{"compound": "InSnSb", "space_group": "P63mc", "system": "+1.2% uniaxial strain along [0001]", "method": "r²SCAN", "remark": "without LO-TO splitting", "top zone-centre optical mode [cm-1]": 136}
{"compound": "CaMgAg", "space_group": "I4mm", "method": "PBEsol", "remark": "doubtful", "electronic DOS in a window of about ±0.2 eV centered on the Fermi energy [states/eV per atom]": 0.532}
{"compound": "Sn3Ge4C", "space_group": "P3m1", "method": "revTPSS", "electronic DOS in a window of about ±0.2 eV centered on the Fermi energy [states/eV per atom]": 0.130}
{"compound": "Sc2MoB6", "space_group": "P6/mmm", "method": "PBEsol+DMFT", "theoretical band gap [eV]": 0.0}
{"compound": "HfCu3S4", "space_group": "P-43m", "method": "HSE12s+SOC", "average volume per atom [Å^3/atom]": 23}
{"compound": "Sr2GeO4", "space_group": "P21/m", "method": "AM05", "average volume per atom [Å^3/atom]": 16}
{"compound": "2H-CuAlO2", "space_group": "P63/mmc", "system": "(11-20) in-plane biaxial strain of -1.2%", "method": "r²SCANh", "theoretical band gap [eV]": 3.3}
{"compound": "BiBr3", "space_group": "C2/m", "method": "r²SCAN+rVV10", "minimum optical phonon frequency ω_min at the Γ point (imaginary modes negative) [cm-1]": 35.63}
{"compound": "ZrAl2", "space_group": "P6/mmm", "method": "HSE06", "remark": "without LO-TO splitting", "top zone-centre optical mode [cm-1]": 410}
{"compound": "L12 ZrRh3", "space_group": "Pm-3m", "expt.": "volume 15.14 Å³/atom (diffraction)", "method": "PET-OMAD-S (machine-learned potential)", "average volume per atom [Å^3/atom]": 15}
{"compound": "L12 Fe3Pt", "method": "PBEsol", "remark": "without LO-TO splitting", "top zone-centre optical mode [cm-1]": 291}
{"compound": "Ba4Tl3InBi4", "space_group": "Cm", "method": "r²SCAN", "remark": "doubtful", "ε(0)": 18}
{"compound": "Cu2ZnBr4", "space_group": "P-42m", "method": "GFN1-xTB (tight binding)", "GH [GPa]": 9.01, "E_VRH [GPa]": 23.94, "elastic stiffness constant C11 [GPa]": 29.53, "elastic stiffness constant C12 [GPa]": 18.41, "elastic stiffness constant C13 [GPa]": 20.04}
{"compound": "Ga3AlPSb3", "space_group": "R3m", "method": "HSE06", "theoretical band gap [eV]": 0.0}
{"compound": "Ni2AgIn", "space_group": "P4/mmm", "method": "SCAN", "electronic DOS in a window of about ±0.2 eV centered on the Fermi energy [states/eV per atom]": 0.295}
{"compound": "L21 NbFe2Al", "system": "(110) in-plane biaxial strain of +1%", "method": "LAK", "theoretical band gap [eV]": 0.8}
{"compound": "ordered In1.5Ga0.5S3", "space_group": "R3", "method": "MACE-MPA-0 (machine-learned potential)", "remark": "without LO-TO splitting", "top zone-centre optical mode [cm-1]": 317}
{"compound": "Ti5Pd", "space_group": "Cmmm", "system": "+3% uniaxial strain along [100]", "method": "r²SCAN+SOC", "electronic DOS in a window of about ±0.2 eV centered on the Fermi energy [states/eV per atom]": 1.346, "strain energy [meV atom⁻¹]": 4.312, "uniaxial stress (tension positive) [GPa]": 2.172}
{"compound": "MgScInAl", "space_group": "Pmmm", "method": "PET-OMat-S (machine-learned potential)", "heat of formation [eV per atom]": -0.3}
{"compound": "Sr2NiSi3", "space_group": "Pmm2", "method": "r²SCAN", "heat of formation [eV per atom]": -0.5}
{"compound": "CaScCu2Ge2", "space_group": "P-3m1", "method": "HSE06", "theoretical band gap [eV]": 0.0}
{"compound": "Sc2O2ClBr", "space_group": "P4mm", "method": "SOGGA", "remark": "without LO-TO splitting", "top zone-centre optical mode [cm-1]": 610}
{"compound": "KRbNaBiF6", "space_group": "F-43m", "method": "TM", "conduction-band effective mass [m₀]": 1.24}
{"compound": "PdAg2", "space_group": "P-3m1", "method": "SevenNet-0 (machine-learned potential)", "minimum optical phonon frequency ω_min at the Γ point (imaginary modes negative) [cm-1]": 53.15}